Calculations on anatase TiO2 [I41/amd] (-3% biaxial strain in the (001) plane) with PBEsol yield an a of 3.660 Å, a c of 10.05 Å, a crystal density of 3.940 g/cm3, an average nearest-neighbor distance ⟨d_NN⟩ of 1.895 Å, a minimum first-shell coordination distance d_min of Ti of 1.895 Å and a distance from Ti to its farthest first-shell neighbor of 2.023 Å. In experiments on unstrained TiO2 (anatase, I41/amd), a = 3.782, c = 9.502 Å and the density is 3.84 g/cm³ (specific gravity). Calculations on Ba2AuO2F [R-3m, rhombohedral] with SevenNet-0 (machine-learned potential) yield a ΔH_f of -2.34 eV per atom. Calculations on BiFe2F9 [P321, trigonal] with r2SCAN (remark: not the ground state) yield an atomic volume of 13.8 A^3/atom. With HSE06, we obtain for La2Ir3NiP4 [P-4m2] (+3.6% shear strain between [110] and [001]) (remark: doubtful: the cells may differ in a second way, such as a distortion that only some of them made, so their differences needn't come from the stated change) a density of states within about 0.2 eV of the Fermi energy of 0.337 states/eV per atom. Calculations on Hf2Ti2NbN5 [R-3m, rhombohedral] (-1.2% biaxial strain in the (0001) plane) with r2SCAN yield a density of states within about 0.2 eV of the Fermi energy of 0.341 states/eV per atom, an energy relative to the unstrained structure of 4.945 meV atom⁻¹ and an average of the two in-plane principal stresses (tension taken as positive) of -6.215 GPa. Calculations on Ta5V3 [P4/mmm, tetragonal] with r2SCAN yield a calculated band gap of 0.00 eV. With optB88-vdW, we obtain for C6H7N3O3 [P21/c] (+0.8% biaxial strain in the (001) plane) (remark: doubtful) an electron effective mass of 5.18 mₑ. Calculations on TiCl2 (titanium(II) chloride) [Fmm2, orthorhombic] (+1% biaxial strain in the (010) plane) with PET-OMat-S+D3(BJ) (machine-learned potential) yield an energy relative to the unstrained structure of 1.935 meV atom⁻¹ and an average of the two in-plane principal stresses (tension taken as positive) of 1.614 GPa. Calculations on Mg2Cd3SeTe4 [I4mm, tetragonal] with SevenNet-0 (machine-learned potential) yield a ΔH_f of -0.55 eV per atom. Calculations on Hg2Zn3S2Se3 [Imm2] with PET-OMat-S (machine-learned potential) yield a softest optical mode frequency at q = 0 (negative if unstable) of 14.54 1/cm. Calculations on Ni [Fm-3m] with PBEsol yield a single-crystal elastic constant C12 of 184.0 GPa, a single-crystal elastic constant C44 of 147.5 GPa, a maximum spin magnetic moment on a single atom of 0.616 μB, a Poisson's ratio from the Hill-averaged bulk and shear moduli of 0.298, a polycrystalline longitudinal sound velocity of 6.258 km s⁻¹ and an aggregate shear-wave velocity V_S of 3.354 km s⁻¹. In experiments on it, the C12 is 147 GPa (cubic, single crystal, 298 K), the C44 is 124.2 GPa (single crystal, 300 K), the ordered moment is 0.6 μB (for Ni, reduced to saturation at 0 K), the Poisson's ratio is 0.31 (polycrystal, 295 K), the longitudinal speed of sound is 5.85 km/s and the transverse speed of sound is 3 km/s (isotropic). Calculations on GaAlNSb [P2/m, monoclinic] with PET-OMAD-S (machine-learned potential) yield an atomic volume of 21.0 A^3/atom. Calculations on GaCu2Ag [P4/mmm] with r2SCAN yield a softest optical mode frequency at q = 0 (negative if unstable) of -45.71 1/cm. With HSE06, we obtain for NaInGeS4 [I-4, tetragonal] a calculated smallest direct gap of 3.689 eV. Calculations on C14H4O12 [P-1, triclinic] with rVV10 yield an atomic volume of 10.1 A^3/atom. Calculations on RuCu2O5 [I4mm, tetragonal] (-1.6% biaxial strain in the (001) plane) with LDA yield a density of states within about 0.2 eV of the Fermi energy of 0.224 states/eV per atom. With PET-OMat-S (machine-learned potential), we obtain for Co2Ag2Ni [I4mm, tetragonal] a softest optical mode frequency at q = 0 (negative if unstable) of 77.73 1/cm. Calculations on Ag2CoAl3 [P3m1] with EAM (force field) (remark: doubtful: it relaxed to a cell whose proportions differ from the given one's by over 8%; without LO-TO splitting) yield a maximum zone-center phonon frequency (no LO-TO splitting) of 286 1/cm. Calculations on BaLaFeTaO6 [Cm] (on the lattice of BaLaFeBiO6) with HSE06 yield a total magnetic moment per atom of 0.40 μ_B/atom. Calculations on AuAlGeSe4 [I-4, tetragonal] (on the lattice of AuAlSiSe4) with HSE06 (remark: doubtful) yield a direction-averaged hole mass m_h (harmonic mean) of 0.320 mₑ. Calculations on WCu7 [I4/mmm, tetragonal] with PBEsol yield an atomic volume of 12.0 A^3/atom. Calculations on KHf2Cl6 [P-31m, trigonal] with v2-sregTM yield a density of states within about 0.2 eV of the Fermi energy of 0.903 states/eV per atom. With vdW-DF, we obtain for NaLi5S6 [R32, rhombohedral] an electron effective mass of 0.33 mₑ. Calculations on Ba2YAgO4 [P4/mmm, tetragonal] (at 20 GPa) with PBEsol yield an atomic volume of 16.7 A^3/atom.